Computed values

When Cu6Sn2BiSb (space group P-6m2) is calculated with OFR2, the volume is 18 Å³/atom.

When monoclinic Mg2ZrCrN4 (space group P2/m, no. 10) is calculated with PBEsol, the volume is 10 Å³/atom.

We ran HSE06 on monoclinic SrPb2SnTe3S (space group Pm, no. 6) and found that its volume is 34 Å³/atom.

We ran rVV10 on monoclinic C6Br6 (space group P21/c, no. 14) ((100) plane strained biaxially by +1.5%) and found that its volume is 21 Å³/atom.

When MoO3 (space group Cmcm) is calculated with rev-vdW-DF2, the volume is 13 Å³/atom. Experiment gives MoO3 (Pnma) a volume of 12.69 Å³/atom (diffraction).

We ran PBEsol on cubic Cs2InBiI6 (space group Fm-3m, no. 225) ((111) plane strained biaxially by +3%) and found that its volume is 48 Å³/atom.

When rhombohedral Pt4GeS4Se (space group R3m, no. 160) is calculated with r2SCAN, the volume is 17 Å³/atom.

We ran r2SCAN on Pb6S5Se (space group C2/m) (-0.8% uniaxial strain along [100]) and found that its volume is 27 Å³/atom.

When HgI (space group I4/mmm) (at 1 GPa) is calculated with HSE06+D3, the volume is 35 Å³/atom. In the lab, HgI (I4/mmm) at ambient pressure shows a volume of 34.92 Å³/atom (150 K, diffraction).

When monoclinic Ba2InGaO5 (space group Cm, no. 8) is calculated with r2SCAN, the volume is 16 Å³/atom.

When tetragonal TiNi5Cu2 (space group I4/mmm, no. 139) ((001) plane strained biaxially by -1.6%) is calculated with HSE12, the volume is 11 Å³/atom.

We ran PBEsol on orthorhombic Ni5Si (space group Cmmm, no. 65) ((001) plane strained biaxially by +0.8%) and found that its volume is 10 Å³/atom.